Simulation summary

Formula  Symmetry  System  Functional  Remark  Result  observed
Cd2Hg2STe3  P3m1, no. 156  -0.5% biaxial strain in the (0001) plane  SevenNet-0 (machine-learned potential)  -  total energy per atom referenced to zero strain 0.272 meV/atom; avg. in-plane stress (+ = tension) -0.254 GPa  -
Co4PtSi5  P4/m  -  hybrid DFT (HSE06)  doubtful  atomic volume 11.2 Å³/atom  -
Rh3Co4Ni  Pm  -  DFT (PBEsol)  -  density of electronic states g(E) within roughly 0.2 eV on either side of the Fermi level 1.442 states/eV per atom; spin polarization near EF -16.53 %; maximum atom-resolved spin moment 1.760 Bohr magnetons  -
C5FeO5  C2/c, no. 15  -  r2SCAN+D3(BJ)  -  lattice parameter a 11.52 Å; b-axis lattice constant 6.652 Å; c-axis lattice parameter 9.097 Å; crystallographic density Dx 1.966 g/cm^3; avg. NN distance rNN 1.201 Å; conventional unit cell angle β 108.3 degrees  a = 11.71, b = 6.8, c = 9.28 Å (X-ray diffraction, on the paper's own axes)
SbAlF6  R-3, no. 148  -  GW (G0W0@HSE06)  -  calculated Eg 8.06 eV  -
Y2S3  Fddd, no. 70  +2% biaxial strain in the (001) plane  CHGNet 0.3.0 (machine-learned potential)  -  total energy per atom referenced to zero strain 3.929 meV/atom; avg. in-plane stress (+ = tension) 1.161 GPa  -
SrPd2In  P63/mmc  -  SevenNet-l3i5 (machine-learned potential)  -  frequency of the lowest Γ-point optical mode (negative values denote imaginary frequencies) 34.85 cm-1  -
Ag2NiPbO4  P2/m  on the lattice of Na2NiPbO4  hybrid DFT (HSE06)  -  maximum atom-resolved spin moment 1.725 Bohr magnetons  -
CuAu-ordered InGaP2  -  -2.4% biaxial strain in the (001) plane  DFT (PBEsol)  doubtful  static dielectric constant κ 13.6  -
VSiSe  P4/nmm, no. 129  -  hybrid DFT (HSE06)  -  density of electronic states g(E) within roughly 0.2 eV on either side of the Fermi level 0.307 states/eV per atom  -
MgPb4Se5  R-3m, no. 166  -  hybrid DFT (HSE06)  -  calculated Eg 0.71 eV  -
FeCo6Sb  P4/mmm, no. 123  -  DFT (LDA)  -  density of electronic states g(E) within roughly 0.2 eV on either side of the Fermi level 1.682 states/eV per atom; spin polarization near EF -20.29 %; maximum atom-resolved spin moment 2.179 Bohr magnetons  -
NaInBi  P1, no. 1  -  hybrid DFT (HSE06)  -  calculated Eg 0.00 eV  -
RbKCdO2  I4mm, no. 107  -  DFT (LDA)  -  effective mass of electrons 0.61 m₀  -
AgPtB  P-3m1, no. 164  -1% uniaxial strain along [11-20]  r2SCAN+D3(BJ)-ATM+SOC  -  calculated Eg 0.00 eV  -
Cd2HgS3  I4/mmm  -  r2SCAN-L  doubtful: it includes the strain energy of another functional's geometry  enthalpy of formation -0.48 eV per atom  -